Computed values

- Ti3Nb3Sn2 (R32): r²SCAN EFG tensor eigenvalue Vzz for Ti -1.51 ×10²¹ V/m², EFG asymmetry parameter η at the Ti site 0.03, Ti quadrupolar coupling magnitude 9.04 MHz, highest pure quadrupole resonance frequency of titanium 1.94 MHz, EFG tensor eigenvalue Vzz for Nb 7.54 ×10²¹ V/m², EFG asymmetry parameter η at the Nb site 0.02
- Ac1 Ga1 O5 Zr1 (#15): r²SCAN EFG tensor eigenvalue Vzz for Zr -12.3 ×10²¹ V/m², EFG asymmetry parameter η at the Zr site 0.30, Zr quadrupolar coupling magnitude 52.3 MHz, highest pure quadrupole resonance frequency of zirconium 15.4 MHz
- Ba1 Mn1 Se2 (#14): r2SCAN+rVV10 EFG tensor eigenvalue Vzz for Ba 4.70 ×10²¹ V/m², EFG asymmetry parameter η at the Ba site 0.36, Ba quadrupolar coupling magnitude 26.8 MHz, highest pure quadrupole resonance frequency of barium 13.7 MHz, EFG tensor eigenvalue Vzz for Mn 3.48 ×10²¹ V/m², EFG asymmetry parameter η at the Mn site 0.88
- As2 Ge1 Sc6 Te3 (#12): r²SCAN EFG tensor eigenvalue Vzz for Ge 0.69 ×10²¹ V/m², EFG asymmetry parameter η at the Ge site 0.31, Ge quadrupolar coupling magnitude 3.25 MHz, highest pure quadrupole resonance frequency of germanium 0.537 MHz, EFG tensor eigenvalue Vzz for As 0.24 ×10²¹ V/m², EFG asymmetry parameter η at the As site 0.19
- Ag2CrO4 (Pnma): r²SCAN EFG tensor eigenvalue Vzz for Cr -0.90 ×10²¹ V/m², EFG asymmetry parameter η at the Cr site 0.19, Cr quadrupolar coupling magnitude 3.27 MHz, highest pure quadrupole resonance frequency of chromium 1.65 MHz [experimental value: field gradient asymmetry 0.28 (for Cr, at 295 K, by nuclear magnetic resonance), quadrupole coupling 4.1 MHz (for Cr, for ⁵³Cr, at 295 K, by nuclear magnetic resonance)]
- Eu1 O7 Sc1 Si2 (#5): r²SCAN EFG tensor eigenvalue Vzz for Sc -2.77 ×10²¹ V/m², EFG asymmetry parameter η at the Sc site 0.83, Sc quadrupolar coupling magnitude 14.7 MHz, highest pure quadrupole resonance frequency of scandium 2.93 MHz, EFG tensor eigenvalue Vzz for Si 2.25 ×10²¹ V/m², EFG asymmetry parameter η at the Si site 0.48
- Sr4Ge2Bi5 (P2/m): r2SCAN+rVV10 EFG tensor eigenvalue Vzz for Ge -9.30 ×10²¹ V/m², EFG asymmetry parameter η at the Ge site 0.26, Ge quadrupolar coupling magnitude 44.1 MHz, highest pure quadrupole resonance frequency of germanium 7.31 MHz
- Cu1 Pd2 Zr3 (#123): r²SCAN EFG tensor eigenvalue Vzz for Pd -3.98 ×10²¹ V/m², EFG asymmetry parameter η at the Pd site 0.00, Pd quadrupolar coupling magnitude 63.5 MHz, highest pure quadrupole resonance frequency of palladium 19.1 MHz, EFG tensor eigenvalue Vzz for Cu 1.62 ×10²¹ V/m², EFG asymmetry parameter η at the Cu site 0.00